{"compound": "zinc-blende InSb", "space_group": "F-43m", "system": "neutral Sb vacancy, 32-atom cell", "method": "LDA", "average outward movement of the atoms coordinating the defect site [Å]": -0.547, "largest atomic shift in the host crystal [Å]": 0.547}
{"compound": "tetragonal SrTiO3", "space_group": "I4/mcm", "system": "(100) surface, 5.6 Å film", "method": "CHGNet 0.3.0 (machine-learned potential)", "surface formation energy [J m⁻²]": 0.68}
{"compound": "nitratine (NaNO3)", "system": "neutral V_N, 40-atom host supercell, chemical potentials taken from the elemental phases", "method": "PET-OMat-S (machine-learned potential)", "energy of formation [eV]": 2.85}
{"compound": "hexagonal InTe", "space_group": "P63/mmc, no. 194", "system": "isolated sheet, 2 monolayers", "method": "HSE06", "computed minimum direct band gap [eV]": 1.730, "experimental value": "InTe (P63/mmc): band gap 2.1 eV (film, 1 layer, scanning tunnelling spectroscopy)"}
{"compound": "monoclinic OsSbSe", "space_group": "P21/c, no. 14", "system": "(100) slab, 11.7 Å slab", "method": "LDA", "conduction band minimum below the vacuum level [eV]": 4.81}
{"compound": "rhombohedral GaAlAsSb", "space_group": "R3m, no. 160", "system": "neutral As_Ga, 28-atom host supercell, chemical potentials taken from the elemental phases", "method": "PET-MAD-S 1.6 (machine-learned potential)", "energy of formation [eV]": 1.68}
{"compound": "monoclinic Al5As2PSb2", "space_group": "C2, no. 5", "method": "PBE", "E_form [eV/atom]": -0.36}
{"compound": "Bi5SbSe9", "system": "isolated sheet", "method": "PBEsol", "ionisation energy [eV]": 5.79}
{"compound": "monoclinic Ge2SSe", "space_group": "P21/m, no. 11", "method": "rev-vdW-DF2", "conduction-band effective mass [m₀]": 0.25}
{"compound": "CdCl2-type NiCl2", "space_group": "R-3m, no. 166", "system": "isolated sheet, 2 monolayers", "method": "CHGNet 0.3.0+D3(BJ) (machine-learned potential)", "cleaving energy [J m⁻²]": 0.27}
{"compound": "Si", "space_group": "Ia-3", "system": "(001) surface, 10.0 Å film, hydrogen-capped", "method": "LDA", "ionisation energy [eV]": 4.22}
{"compound": "tetragonal ZrGeTe", "space_group": "P4/nmm, no. 129", "system": "(100) slab, 15.5 Å slab", "method": "LDA", "workfunction [eV]": 4.40}
{"compound": "rhombohedral CaGa2Sb2", "space_group": "R-3m, no. 166", "system": "(11-20) slab, 6.5 Å slab", "method": "LDA", "remark": "doubtful", "workfunction [eV]": 4.27}
{"compound": "ZrSiC2", "space_group": "P63mc", "system": "(11-20) surface, 8.3 Å film", "method": "SevenNet-l3i5 (machine-learned potential)", "surface formation energy [J m⁻²]": 0.74}
{"compound": "Ta3VO10", "space_group": "Pm", "system": "F substituting for O (site 1 of 10), 2.5% F", "method": "PBEsol+U", "net spin magnetisation per cell [μB]": 1, "largest atomic spin magnetic moment [μB]": 0.543}
{"compound": "MgZn2-type HfAl2", "system": "neutral Al_Hf, 36-atom cell, Hf-rich growth conditions", "method": "LAK", "remark": "doubtful: it includes the strain energy of another functional's geometry", "energy of formation [eV]": 2.84}
{"compound": "cubic Mo4GaSe8", "system": "(001) slab, 15.2 Å slab", "method": "PBEsol", "surface formation energy [J m⁻²]": 0.45}
{"compound": "trigonal MgCdZnO3", "space_group": "P3m1, no. 156", "method": "PBEsol", "lowest optical phonon frequency at Γ (imaginary shown as negative) [1/cm]": 103.8}
{"compound": "trigonal In3GaSe2S2", "space_group": "P3m1, no. 156", "method": "PBEsol0", "computed widest gap in the density of states around EF [eV]": 1.990, "computed gap between the highest occupied and lowest unoccupied levels [eV]": 1.990}
{"compound": "PbSi3C4", "space_group": "P3m1", "method": "PBEsol", "lattice parameter a [Å]": 3.230, "c lattice constant [Å]": 10.72}
{"compound": "trigonal Co2NiSi6", "space_group": "P-3m1, no. 164", "system": "(11-20) slab, 5.7 Å slab", "method": "LDA", "remark": "doubtful: it includes the strain energy of another functional's geometry", "surface formation energy [J m⁻²]": 2.09}
{"compound": "FeOCl-type HfNCl", "system": "neutral V_N, supercell of 24 atoms", "method": "PBE+D3(BJ)", "average outward movement of the atoms coordinating the defect site [Å]": 0.035, "largest atomic shift in the host crystal [Å]": 0.101}
{"compound": "Zr3Mo3Si2", "space_group": "R32", "system": "Zn substituting for Si, under -2% of biaxial strain in the (0001) plane ({111} on the underlying cubic axes), 12.5% Zn", "method": "PBEsol", "DOS within ~0.4 eV of EF [states/eV per atom]": 0.981}
{"compound": "IrGe", "space_group": "Pnma", "system": "(001) surface, 6.3 Å film", "method": "r2SCAN", "workfunction [eV]": 4.85}